First-principles data

We ran PET-MAD-S 1.6 (machine-learned potential) on GaIn2P3 (space group I-4m2, tetragonal) and found that its volume is 23.8 Å³ per atom.
We ran r2SCAN+D3(BJ) on PbSiAs2 (space group R3m) (+1.5% biaxial strain in the (0001) plane) and found that its calculated smallest direct gap is 0.298 eV.
We ran PBEsol on Ru3LuC (space group Pm-3m, cubic) (+2.4% biaxial strain in the (110) plane) and found that its volume is 14.0 Å³ per atom.
When Pb2OFCl (space group Cmme, orthorhombic) (+1.6% biaxial strain in the (001) plane) is calculated with PBE, the volume is 22.6 Å³ per atom. In the lab, unstrained Pb2OFCl (Cmme) shows a volume of 20.61 Å³/atom (diffraction).
We ran PBEsol on FeBiSc2O6 (space group R3, rhombohedral) (remark: doubtful) and found that its hole mass (harmonic mean over directions) is 2.393 m_e.
We ran GFN1-xTB (tight binding) on fluorite-type CoSi2 (space group Fm-3m) (-1.5% biaxial strain in the (111) plane) and found that its energy relative to the unstrained cell is 4.289 meV/atom and its mean in-plane stress, positive in tension is -3.452 GPa.
When hexagonal WSi2 (space group P6_222, hexagonal) (-3% biaxial strain in the (0001) plane) is calculated with MACE-MPA-0+D3(BJ) (machine-learned potential), the volume is 12.7 Å³ per atom. Experiment gives unstrained WSi2 (I4/mmm) a volume of 13.48 Å³/atom (diffraction).
When TiSiO4 (space group Cmmm) is calculated with GW (G₀W₀@PBE), the calculated smallest direct gap is 2.816 eV.
When ordered Mg0.5Hg0.5Se (space group P3m1, trigonal) (-0.75% uniaxial strain along [1-100]) is calculated with PBEsol, the mean transverse strain is 0.277 %.
We ran PBE on MgGeN2 (space group R3m, rhombohedral) (-2% biaxial strain in the (0001) plane) and found that its strain normal to the (0001) plane is 0.740 %.
We ran r2SCAN+D3(BJ)-ATM on NbTa2K3S9 (space group P4/mmm, tetragonal) and found that its volume is 22.5 Å³ per atom.
When AgRuO3 (space group Fd-3m, cubic) (+0.5% uniaxial strain along [111]) is calculated with LDA, the volume is 12.1 Å³ per atom.
We ran optB88-vdW on MoWS2Se2 (space group P3m1, trigonal) (+0.5% biaxial strain in the (0001) plane) and found that its hole mass (harmonic mean over directions) is 0.745 m_e.
We ran r2SCAN on ordered Ta0.5Nb0.5Ru3 (space group P4/mmm, tetragonal) (+3.6% shear strain between [001] and [110]) and found that its density of states within about 0.2 eV of the Fermi level is 1.096 states/eV per atom, its energy relative to the unstrained cell is 11.06 meV/atom and its shear stress is 6.590 GPa.
We ran PBE on Ti2SrBaO6 (space group Fm-3m, cubic) and found that its calculated band gap is 1.78 eV. Experiment gives Ba0.5Sr0.5TiO3 (alloy, Pm-3m) an optical gap of 3.96 eV (film).
We ran LDA (VWN) on ordered Mg0.25Zn0.75O (space group Pmm2, orthorhombic) (+1.6% uniaxial strain along [100]) (remark: doubtful) and found that its hole mass (harmonic mean over directions) is 0.588 m_e.
We ran PBE on Pd2EuGe2 (space group P4/nmm, tetragonal) (-1.5% biaxial strain in the (110) plane) and found that its lattice constant a is 4.381 Å, its lattice constant c is 10.13 Å, its density is 8.719 g/cm³, its mean distance to the nearest neighbour is 2.664 Å, its shortest distance from Eu to its first shell of neighbours is 3.268 Å and its longest distance from Eu to its first shell of neighbours is 3.407 Å.
We ran PBEsol on CSi7 (space group P-4m2) and found that its bulk modulus is 106 GPa.
When Cr4ZrN5 (space group R-3m, rhombohedral) is calculated with PBE, the density is 6.374 g/cm³, the mean distance to the nearest neighbour is 2.096 Å, the lattice constant a is 3.045 Å, the lattice constant c is 35.94 Å and the mean distance from the Cr site to its 6 nearest neighbours is 2.102 Å.
We ran PBE on LuF3 (space group P-3m1) (remark: doubtful) and found that its volume is 13.8 Å³ per atom.
We ran PBE on AgYCs2F6 (space group Fm-3m, cubic) (+4.5% biaxial strain in the (110) plane, other dimensions held) and found that its energy relative to the unstrained cell is 17.04 meV/atom and its mean in-plane stress, positive in tension is 2.584 GPa.
We ran HSE06@PBE on MgAl2O4 spinel (space group Fd-3m) (-0.5% biaxial strain in the (001) plane) and found that its calculated band gap is 7.11 eV.
We ran PBEsol on SnHfSr2O6 (space group P4/mmm, tetragonal) and found that its calculated band gap is 2.70 eV.
When Ti3MoCo2 (space group Fmm2) is calculated with PBE, the lattice constant a is 4.952 Å, the lattice constant b is 8.595 Å, the lattice constant c is 8.106 Å, the density is 6.882 g/cm³, the mean distance to the nearest neighbour is 2.515 Å and the shortest distance from Mo to its first shell of neighbours is 2.579 Å.